Computed values

tetragonal Br5Fr2NbSe (I4mm) / DD-PBE0 / calculated largest energy gap near the Fermi level: 3.245 eV / calculated HOMO-LUMO gap: 3.245 eV
Cd5ZnO6 (C2/m), As substituting for O (site 1 of 2), 1 in 18 / HSE06 / calculated largest energy gap near the Fermi level: 0.380 eV / calculated HOMO-LUMO gap: 0.000 eV; vs experiment: Cd5ZnO6 (alloy, Fm-3m): optical gap = 2.88 eV (film, optical absorption)
In5Ga3TeSe7 (P3m1), Hg substituting for In (site 5 of 5), 1 in 15 / r²SCAN+rVV10 (remark: doubtful) / calculated largest energy gap near the Fermi level: 0.231 eV
BaHfS3 (Cmcm), neutral Ba vacancy, 30-atom cell / HSE06 / calculated largest energy gap near the Fermi level: 1.584 eV / calculated HOMO-LUMO gap: 0.000 eV